Simulation summary

Calculations on rhombohedral Al3 Ga2 In2 P7 (R3m) with r2SCAN yield a CBM effective mass of 0.39 m₀.
With PBEsol, we obtain for orthorhombic Au5 Ca1 Ge2 (Immm) an enthalpy of formation of -0.3 eV per atom.
Calculations on tetragonal As2 Ce1 Co1 Ni1 (P4/nmm) (ε_[110] = -1.2%, uniaxial) with r2SCAN yield a unit-cell edge length a of 4.156 angstrom, a unit-cell parameter c of 9.202 angstrom, a mass density of 8.519 g/cc, a mean nearest-neighbour distance of 2.497 angstrom, a shortest Ce nearest-neighbour distance of 3.091 angstrom and a longest Ce bond length in the first coordination shell of 3.519 angstrom.
With LDA, we obtain for monoclinic C7H10O5 (P21) (at 2 gigapascals) a calculated E_gap of 4.1 eV.
With SCAN, we obtain for triclinic Ag1 Au1 La2 O4 (P-1) (ε_[010] = +2%, uniaxial) (remark: doubtful) a hole effective mass (harmonic mean over directions) of 0.857 m₀.
Calculations on triclinic C10H8ClNO2S (P-1) with rVV10 yield a lowest q = 0 optical phonon frequency ν_opt (minus sign if imaginary) of 30.84 cm^-1.
With r2SCANh, we obtain for tetragonal Cu2 Hf1 Mg1 Te4 (I-42m) a volume of 30 Å³ per atom.
With LDA, we obtain for Sn2SeO5 (P-421c) (remark: doubtful) a hole effective mass (harmonic mean over directions) of 2.258 m₀.
Calculations on tetragonal Cl5 Rb2 Sb1 Se1 (I4mm) ([110]–[001] shear strain: +3.38%) with r2SCAN yield a calculated smallest direct gap of 0.248 eV.
Calculations on orthorhombic As4 Ga2 Mg1 Si1 (Fmm2) with HSE06 yield a unit-cell edge length a of 8.163 angstrom, a unit cell dimension b of 8.166 angstrom, a unit-cell parameter c of 11.11 angstrom, a mass density of 4.408 g/cc and a mean nearest-neighbour distance of 2.414 angstrom.
With PBEsol, we obtain for orthorhombic Cd1 Pb2 S2 Se1 (Imm2) ([001]–[100] shear strain: +1.5%) a hole effective mass (harmonic mean over directions) of 0.212 m₀, an E(ε) − E(0) of 0.622 meV atom⁻¹ and a shear component of the stress tensor of 0.540 GPa.
Calculations on tetragonal Au1 Cu1 Sn1 (I4/mmm) (+2% biaxial strain parallel to (001)) with LDA (remark: doubtful) yield an E(ε) − E(0) of 4.295 meV atom⁻¹.
With HSE06+D3, we obtain for monoclinic C2H3InClN (P21/m) (at 0.5 gigapascals) a calculated E_gap of 1.4 eV.
Calculations on monoclinic Cu2 Te3 Ti1 (P21/m) with rev-vdW-DF2 yield a volume of 24 Å³ per atom. As measured, Cu2 Te3 Ti1 (C2/m) has a volume of 23.34 Å³/atom (diffraction).
With BLYP, we obtain for hexagonal Au1 Ca1 P1 (P63/mmc) a volume of 22 Å³ per atom. When Au1 Ca1 P1 (P63/mmc) is measured, the volume is 20.47 Å³/atom (diffraction).
Calculations on hexagonal Br3 Rb1 Ti1 (P63/mmc) with rev-vdW-DF2 yield an electronic density of states near the Fermi level (within about 0.2 eV) of 0.562 states/eV per atom, a spin polarization around the Fermi energy of 77.62 % and a maximum spin magnetic moment on a single atom of 1.046 Bohr magnetons.
Calculations on cubic Au1 W3 (Pm-3n) (ε_[111] = -1.6%, uniaxial) with r2SCAN+SOC yield a calculated E_gap of 0.0 eV.
With PBEsol, we obtain for orthorhombic Pt2 Sc1 Sn1 (Cmcm) a Voigt–Reuss–Hill shear modulus of 46.45 GPa, a VRH Young's modulus of 125.8 GPa, a Poisson's ratio (Voigt–Reuss–Hill average) of 0.354, a polycrystalline longitudinal elastic wave velocity vl of 4.034 km/s, a S-wave velocity of the polycrystalline material of 1.918 km/s and an elastic-constant Debye temperature TD of 244.2 K.
With r2SCAN, we obtain for tetragonal Ga1 Li1 Se2 (I-42d) an enthalpy of formation of -1.1 eV per atom.
Calculations on trigonal ordered Cd0.5Hg0.5S0.5Te0.5 (P3m1) (+1% biaxial strain parallel to (11-20)) with r2SCAN (remark: without LO-TO splitting) yield a maximum zone-center phonon frequency (no LO-TO splitting) of 231 cm^-1.
Calculations on tetragonal Mo1 O3 (P-421m) with PBEsol yield a median photon energy of the optical transitions of 4.504 eV.
Calculations on monoclinic ordered Cd0.8Zn0.2Se0.2Te0.8 (Cm) with r2SCAN yield an enthalpy of formation of -0.6 eV per atom.
With Stillinger-Weber (force field), we obtain for rhombohedral ordered Zn0.4Cd0.6Se0.6Te0.4 (R3m) a lowest q = 0 optical phonon frequency ν_opt (minus sign if imaginary) of 33.47 cm^-1.
With vdW-DF-C09, we obtain for tetragonal Ag1 As2 In3 S2 (P-4m2) a Voigt–Reuss–Hill shear modulus of 17.53 GPa, a VRH Young's modulus of 47.72 GPa, an elastic stiffness coefficient c11 of 90.65 GPa, an elastic stiffness coefficient c12 of 35.19 GPa, an elastic stiffness coefficient c13 of 49.10 GPa and an elastic stiffness coefficient c33 of 67.98 GPa.